According to WC, KMg4Sb3 (space group P4/mmm, no. 123) (at 2 GPa) has a theoretical bandgap energy of 0.5 eV.

According to PET-OMAD-S (machine-learned potential), zinc-blende scandium nitride has a volume per atom of 14 Å³/atom. Experiment gives ScN (Fm-3m) a volume of 11.39 Å³/atom (diffraction).